Calculated properties

r2SCAN+rVV10 run on Na2TiCl6 (sodium hexachlorotitanate) [P-31m] finished: net magnetic moment μ = 0.00 μB per atom
r2SCAN run on titanium tungsten boride (TiW2B4) [Immm] finished: net magnetic moment μ = 0.00 μB per atom
HSE06+D3 run on defect chalcopyrite magnesium gallium selenide finished: computed E_g = 3.06 eV; vs experiment: band gap = 2.96 eV (defect chalcopyrite-like, tetragonal, powder, 300 K, UV-Vis-NIR diffuse reflectance)
r2SCAN+rVV10 run on Zn3PI3 [Pm] finished: volume per atom = 29.2 Å^3/atom
r2SCAN+rVV10 run on Ba3MgS3Cl2 [Pnma] finished: volume per atom = 28.3 Å^3/atom
VASP (PBEsol) run on lithium-doped ZnTe with a dopant concentration of 10^17.5 cm⁻³, grown at 450 °C and anion share 1 (remark: in holes, at the solubility limit) finished: common logarithm of the doping limit per cubic centimetre = 19.74
r2SCAN+rVV10 run on La2C2Te [Cmcm] finished: crystal density = 6.06 g/cc, E_compound − E_competing phases = 5 meV atom⁻¹, cohesive energy of the solid = 6.28 eV atom⁻¹, D(E_F) = 0.38 per eV per atom
band alignment in G0W0 (on r2SCAN's bands) run on lithium lead chloride (Li2PbCl6) [P-31m], (0001)-oriented surface finished: quasiparticle ionisation energy (IE) from G_0W_0 = 9.81 eV, depth of the G0W0 conduction band minimum below the vacuum level at the most stable surface = 6.03 eV
band alignment in G0W0 (on r2SCAN's bands) run on In2TeO6 [P42/mnm], (110) surface finished: quasiparticle ionisation energy (IE) from G_0W_0 = 9.46 eV, depth of the G0W0 conduction band minimum below the vacuum level at the most stable surface = 6.46 eV
r2SCAN+U run on potassium sodium cobalt oxide (KNaCo2O4) [I-4] finished: volume per atom = 13.8 Å^3/atom
r2SCAN+rVV10 run on CuH (copper(I) hydride) [P63mc] finished: crystal density = 6.89 g/cc, E_compound − E_competing phases = 114 meV atom⁻¹, cohesive energy of the solid = 3.12 eV atom⁻¹; vs experiment: density = 6.38 g/cm³ (298 K)
r2SCAN+rVV10 run on barium scandium indium selenide (BaScInSe4) [Pnma] finished: crystal density = 5.55 g/cc, E_compound − E_competing phases = 28 meV atom⁻¹, cohesive energy of the solid = 4.51 eV atom⁻¹